## rhombohedral elemental rhodium in R-3m, No. 166
LDA results
volume: 13 Å³/atom
expt.: Rh (Fm-3m): volume 13.75 Å³/atom (diffraction)

## In2SeBr4 in I4/mmm
r²SCAN results
remark: without LO-TO splitting
highest zone-center phonon: 159 cm-1